Computed values

Within SevenNet-l3i5 (machine-learned potential), ScPb2NbO6 (space group Amm2) is found to have a formation energy from the elements of -2.3 eV per atom.

ZnC2Se2 (space group Pc) was studied in DFT-PBEsol, where its cell volume per atom equals 15 Å³/atom.

Within LAK, GaCrP (space group P-62m) is found to have a total magnetic moment per atom of 0.6 μ_B/atom.

Cs2AgBiBr6 (space group Fm-3m) (-1.5% uniaxial strain along [111]) was studied in DFT-PBEsol (remark: without LO-TO splitting), where its highest optical phonon frequency at Γ equals 176 1/cm. As measured, unstrained Cs2AgBiBr6 (Fm-3m) has a highest zone-centre phonon of 177.3 cm⁻¹ (single crystal, multi-wavelength Raman spectroscopy).

rhombohedral GeSe (under 2 GPa pressure) was studied in DFT (r2SCAN), where its enthalpy relative to the rock-salt phase equals -21.28 meV atom⁻¹.

Within DFT-PBE, HfMoS5 (space group I4mm, tetragonal) (under 1 GPa pressure) is found to have a cell volume per atom of 34 Å³/atom.

Within SevenNet-l3i5 (machine-learned potential), AsInPt5 (space group P4/mmm, tetragonal) is found to have a formation energy from the elements of -0.4 eV per atom.

HfMoN4Zr2 (space group C2/m, monoclinic) was studied in PET-OMat-S (machine-learned potential), where its formation energy from the elements equals -1.4 eV per atom.

Within DFT-PBEsol, BaS (space group Fm-3m, cubic) (lattice fixed to that of PbS) is found to have a calculated bandgap energy of 1.3 eV. In the lab, unstrained BaS (rock salt, Fm-3m) shows a band gap of 3.8 eV.

rock-salt MgS (space group Fm-3m) was studied in DFT-PBEsol, where its VRH shear modulus G equals 55.30 GPa, its VRH-averaged elastic modulus E equals 134.5 GPa, its second-order elastic constant C11 equals 154.9 GPa, its second-order elastic constant C12 equals 41.02 GPa and its second-order elastic constant C44 equals 54.23 GPa.

Within SevenNet-l3i5 (machine-learned potential), Ba2ScSbO6 (space group P4/mmm) is found to have a second-order elastic constant C44 of 81.95 GPa, a polycrystalline Poisson's ratio ν (Hill average) of 0.222, a vL (polycrystal) of 6.160 km/s, a speed of sound (shear waves, polycrystal) of 3.684 km/s and a θD from the mean sound velocity of 497.8 K.

Within DFT-PBEsol, ScTiC2 (space group R-3m) is found to have an average DOS within approximately ±0.2 eV of the Fermi level of 0.432 states/eV per atom and a Fermi velocity averaged over the Fermi surface of 5.630 10⁵ m/s.

AlB4GaMn4 (space group C2/m, monoclinic) ((010) biaxial strain, ε = +0.5%) was studied in DFT-PBE, where its average DOS within approximately ±0.2 eV of the Fermi level equals 0.544 states/eV per atom, its spin polarisation in the vicinity of the Fermi level equals 30.99 %, its largest single-site spin moment (m_max) equals 0.452 Bohr magnetons, its strain energy per atom equals 0.504 meV atom⁻¹ and its direction-averaged in-plane stress σip (positive for tension) equals 2.381 GPa.

Within DFT-PBEsol, La4O9Y2 (space group R3, rhombohedral) ((0001) biaxial strain, ε = -0.5%) is found to have a directionally averaged hole effective mass (harmonic mean) of 2.288 m₀, a strain energy per atom of 0.611 meV atom⁻¹ and a direction-averaged in-plane stress σip (positive for tension) of -1.286 GPa.

Within PET-MAD-S 1.6 (machine-learned potential), Mg2Cd2HgSe5 (space group P3m1) (remark: without LO-TO splitting) is found to have a highest optical phonon frequency at Γ of 313 1/cm.

Within PET-MAD-S 1.6 (machine-learned potential), AlGaIn2Sb4 (space group P3m1, trigonal) ((0001) biaxial strain, ε = -2.4%) is found to have a strain energy per atom of 11.88 meV atom⁻¹ and a direction-averaged in-plane stress σip (positive for tension) of -2.526 GPa.

Cu3S2Se (space group P-6m2, hexagonal) (under uniaxial strain of +2.4% in the [0001] direction, other dimensions fixed) was studied in DFT-PBEsol, where its average distance from each atom to its closest neighbor equals 2.253 Å, its shortest S–neighbor distance in the first coordination shell equals 2.190 Å and its maximum distance from S to its first-shell neighbors equals 2.357 Å.

B2 LuAu (space group Pm-3m) was studied in DFT (LDA), where its average DOS within approximately ±0.2 eV of the Fermi level equals 0.491 states/eV per atom and its Fermi velocity averaged over the Fermi surface equals 7.040 10⁵ m/s.

Within DFT (LDA), Au3O2Rb (space group P-3m1, trigonal) is found to have a directionally averaged hole effective mass (harmonic mean) of 0.624 m₀.

hcp Co ((0001) biaxial strain, ε = +1.6%) was studied in AM05, where its cell volume per atom equals 11 Å³/atom. Measurements on unstrained Co (P63/mmc) find a volume of 11.08 Å³/atom (diffraction).

Co2Cu (space group P-3m1, trigonal) was studied in DFT-PBE, where its total magnetic moment per atom equals 1.1 μ_B/atom.

Within DFT-PBEsol, Pb2SSe (space group R-3m, rhombohedral) is found to have a calculated bandgap energy of 0.3 eV. As measured, PbS0.5Se0.5 (alloy, Fm-3m) has a band gap of 0.33 eV (300 K).

Hf2RuNi (space group P4/mmm) (+2% biaxial strain in the (001) plane) was studied in DFT-PBE, where its cell volume per atom equals 17 Å³/atom.

Within DFT (r2SCAN), Cd5MgS3Se3 (space group P3m1, trigonal) is found to have a formation energy from the elements of -0.9 eV per atom.

Within GFN1-xTB (tight binding), Al5As4P (space group R3m, rhombohedral) ((0001) biaxial strain, ε = -1%) is found to have a strain energy per atom of 1.891 meV atom⁻¹ and a direction-averaged in-plane stress σip (positive for tension) of -1.421 GPa.

Within DFT-PBEsol, Al4As2Ga3N5 (space group R3m, rhombohedral) is found to have a D_calc of 4.754 g/cm3, an average distance from each atom to its closest neighbor of 2.053 Å, a unit cell dimension a of 3.117 Å, a c-axis lattice parameter of 66.87 Å and a ⟨dNN⟩ (N site, 4-fold coordination) of 1.909 Å.

Within PBE+D3(BJ), 1T-Se2Ti ((0001) biaxial strain, ε = +1%) is found to have a perpendicular strain ε⊥ along the (0001) normal of -0.481 %.

Within HSE06@PBE, monoclinic Li2O3Zr (space group C2/c, monoclinic) ((001) biaxial strain, ε = +1%) is found to have a calculated bandgap energy of 5.8 eV. In the lab, unstrained Li2O3Zr (C2/c) shows a smallest direct gap of 5.5 eV (powder, UV-vis diffuse reflectance).

AsSiW (space group P4/nmm, tetragonal) was studied in DFT-PBEsol, where its formation energy from the elements equals -0.1 eV per atom.

Within PET-OMat-S (machine-learned potential), RuCo3Si8 (space group Cmmm) is found to have a cell volume per atom of 14 Å³/atom.

Within PBE+D3(BJ), BiSb3SeTe5 (space group R3m, rhombohedral) is found to have a unit cell dimension a of 4.261 Å, a c-axis lattice parameter of 59.21 Å, a D_calc of 6.910 g/cm3, an average distance from each atom to its closest neighbor of 3.011 Å, a shortest Sb–neighbor distance in the first coordination shell of 2.852 Å and a maximum distance from Sb to its first-shell neighbors of 3.167 Å.

Within DFT-PBE, Ga2LiPd (space group Fm-3m, cubic) (remark: without LO-TO splitting) is found to have a highest optical phonon frequency at Γ of 340 1/cm.